Computed values

1. Mg2EuAs2 (space group P-3m1), -1% biaxial strain in the (0001) plane: PBEsol+D3(BJ)+U highest spin magnetic moment among all atomic sites 6.732 μ_B, strain energy 1.950 meV/atom, avg. in-plane stress (+ = tension) -1.336 GPa
2. Ti3MoAl2 (space group P-3m1): PET-MAD-S 1.6 (machine-learned potential) bulk modulus K 131 GPa
3. In5GaP5As (space group P3m1), -2% biaxial strain in the (11-20) plane: HSE06 calculated energy gap 0.91 eV
4. lead disulfide (space group I4/mcm): LDA volume per atom 22.3 Å3/atom
5. InAlP₂ (space group I4̄2d): HSE06 lowest q = 0 optical phonon frequency ν_opt (minus sign if imaginary) 87.08 cm^-1
6. MgZn2S3 (space group P3m1), +0.5% biaxial strain in the (0001) plane: PBEsol on HSE06 bands with spin–orbit coupling spherically averaged electron mobility μn (300 K) 340.3 cm²/(V s), mean μe in the strained plane at 300 K 350.5 cm²/(V s), out-of-plane component of the electron mobility μn under in-plane strain (300 K) 319.9 cm²/(V s), directionally averaged hole mobility at 300 K 20.23 cm²/(V s), μh (strain-plane average, 300 K) 25.02 cm²/(V s), hole mobility μh normal to the plane of strain at 300 K 10.64 cm²/(V s)
7. LaRh₂Zn₃ (space group P6/mmm), +2% axial strain along [11̄00] at fixed cross-section: PBEsol lowest q = 0 optical phonon frequency ν_opt (minus sign if imaginary) 84.91 cm^-1
8. Mg₂Si₃GeO₁₀ (space group P1̄): r2SCAN ΔEf -2.77 eV atom⁻¹
9. zinc blende ZnS, (110) biaxial strain, ε = +2%: GW (G₀W₀@HSE06) calculated Eg^dir 3.641 eV [measured: unstrained ZnS (cubic, F-43m): band gap = 3.68 eV (298 K)]
10. Li₂SrSe₂ (space group P3̄m1): WC calculated Eg^dir 3.097 eV
11. WCo₄Al₃ (space group I4/mmm): HSE06 lowest q = 0 optical phonon frequency ν_opt (minus sign if imaginary) 175.4 cm^-1
12. Rb₂InGaH₄ (space group Amm2): r2SCAN+D4 (remark: doubtful) average ε∞ 5.437, isotropically averaged refractive index n(λ → ∞) 2.332
13. CsInBr₂ (space group R3̄m), (0001) biaxial strain, ε = +1.5%: CHGNet 0.3.0 (machine-learned potential) strain energy 0.394 meV/atom, avg. in-plane stress (+ = tension) 0.099 GPa
14. rock salt stannous telluride, uniaxial strain ∥ [110]: +3%: LDA strain energy 5.187 meV/atom, σ (uniaxial, tension positive) 1.824 GPa
15. Na2CdSiS2Se2 (space group Fmm2): PBEsol calculated energy gap 1.14 eV
16. MgCd₂HgS₄ (space group Amm2): r2SCAN hole effective mass (harmonic mean over directions) 0.371 m_e
17. BaAu₅ (space group P6/mmm): r2SCAN volume per atom 22.3 Å3/atom [measured: volume = 21.23 Å³/atom (diffraction)]
18. ScGa₃Al₄N₈ (space group P3m1): r2SCAN crystallographic density Dx 4.373 g/cm3, mean nearest-neighbor separation 1.915 Å, a 3.176 Å, unit cell dimension c 20.60 Å, mean distance d_avg of the 4 nearest atoms from the Sc site 2.038 Å
19. Ga₃P₂Sb (space group I4̄m2), (001) biaxial strain, ε = +0.8%: r2SCAN strain energy 1.052 meV/atom, avg. in-plane stress (+ = tension) 0.992 GPa
20. discandium carbide (space group P3̄m1): MS-PBEl density of states within about 0.2 eV of the Fermi energy 0.784 states/eV per atom, average electron speed at the Fermi level 2.167 10⁵ m/s
21. L12 CrPt₃ (space group Pm3̄m): HSE06 volume per atom 14.8 Å3/atom [measured: volume = 14.52 Å³/atom (diffraction)]
22. BaCaZn₂Al₂ (space group P3̄m1): HSE06 ΔEf -0.26 eV atom⁻¹
23. MgCdSn₂Bi₄ (space group I4̄): PBEsol+D3(BJ) ΔEf 0.15 eV atom⁻¹
24. Al₂SSeTe (space group Cm): PET-OMat-S+D3(BJ) (machine-learned potential) ΔEf -0.73 eV atom⁻¹